First-principles data

YTaO4 (I-4m2, #119) by MACE-MPA-0 (machine-learned potential) (remark: without LO-TO splitting) => highest phonon wavenumber at q = 0 (without LO–TO splitting) 671 cm-1; vs experimental value: YTaO4 (C2/c): highest zone-centre phonon 825 cm⁻¹ (powder, Raman at room temperature)
Rb2SnCl6 (P4/mnc, #128) by LDA (remark: doubtful: it includes the strain energy of another functional's geometry) => E_form -1.9 eV/atom; vs experimental value: Rb2SnCl6 (Fm-3m): formation enthalpy -1529 kJ/mol, or -1.761 eV/atom (powder, 298 K, solution calorimetry)
Ni11Ge2Te4 (P4mm, #99) by rVV10 => volume 16 Å³ per atom
BeCl2 (P-3m1, #164) by r2SCAN+D3(BJ) => density ρ 2.568 g cm⁻³, mean distance to the closest neighbouring atom 2.251 Å, cell length a 3.239 Å, length of lattice vector c 5.686 Å, minimum nearest-neighbour distance for Be 2.251 Å; vs experimental value: BeCl2 (α' (metastable, orthorhombic body-centred, SiS2 type), Ibam): density 1.899 g/cm³
InAlO3 (R32, #155), +1% biaxial strain in the (10-10) plane by GGA-PBEsol => length of lattice vector c 13.72 Å, density ρ 5.909 g cm⁻³, mean distance to the closest neighbouring atom 1.973 Å, minimum first-shell distance around In 2.073 Å, d_max from In to its first coordination shell 2.303 Å, lattice strain Δd/d0 of the (10-10) planes -0.794 %
LaTaO2S2 (R-3m, #166) by GGA-PBE (remark: doubtful: it includes the strain energy of another functional's geometry) => E_form -1.8 eV/atom
TiReS4 (P-6m2), at 1.5 GPa by rev-vdW-DF2 => magnetization M 0.1 μB/atom
TaWC2 (P4/mmm) by PET-OMat-S (machine-learned potential) => min. optical phonon freq. at Γ (imag. as negative) 58.95 cm-1
Mg3ZnO4 (Pm-3m, #221), +2% biaxial strain in the (001) plane by LDA => strain energy Es 7.036 meV per atom, mean in-plane normal stress in the tension-positive convention 5.800 GPa
Sc2InGaS6 (R3, #146) by vdW-DF-cx => elastic Debye temperature θD 328.7 K
Li3Zn4VO8 (C2/m) by r²SCAN => largest local spin magnetic moment μ_spin 0.000 Bohr magnetons
MnFeCoNi5 (Pmm2) by MEAM (force field) => volume 11 Å³ per atom
LaYV2O6 (P4/mmm, #123) by GGA-PBEsol => DOS near EF (about ±0.2 eV) 0.666 states/eV per atom, spin polarization near EF 47.40 %, largest local spin magnetic moment μ_spin 0.966 Bohr magnetons
MoWS4 (P2_1/c, #14), at 5 GPa by r²SCAN => magnetization M 0.6 μB/atom
CaAgGaSb2 (P3m1, #156), -2% biaxial strain in the (0001) plane by MACE-MPA-0 (machine-learned potential) => strain energy Es 5.562 meV per atom, mean in-plane normal stress in the tension-positive convention -1.617 GPa
ilmenite-type MnSnO3 (R-3, #148) by LDA+U => largest local spin magnetic moment μ_spin 4.609 Bohr magnetons
Pb2GeSiO8 (Pm, #6) by MACE-MPA-0 (machine-learned potential) => B0 154 GPa
SnSi7C8 (Pm, #6) by PET-OMAD-S (machine-learned potential) => min. optical phonon freq. at Γ (imag. as negative) 117.5 cm-1
La2Mg17 (R-3m, #166) by GGA-PBEsol => volume 24 Å³ per atom; vs experimental value: La2Mg17 (P63/mmc): volume 25.05 Å³/atom (diffraction)
SrCaZr2O6 (Cmmm) by GGA-PBE => calculated minimum direct band gap 3.357 eV
alpha-MgCl2, at 4 GPa by MACE-MPA-0+D3(BJ) (machine-learned potential) => min. optical phonon freq. at Γ (imag. as negative) 169.6 cm-1
Ta2AsP (P-6m2, #187), +3% uniaxial strain along [11-20], other dimensions held by GGA-PBEsol => mean distance to the closest neighbouring atom 2.552 Å, minimum first-shell distance around As 2.620 Å, d_max from As to its first coordination shell 2.632 Å
KBSi2O6 (P2_12_12_1, #19), at 4.5 GPa by r2SCAN+D3(BJ)-ATM => CBM effective mass 0.52 m_e
Au2Bi (Fd-3m) by r²SCAN => volume 22 Å³ per atom; vs experimental value: volume 20.87 Å³/atom (diffraction)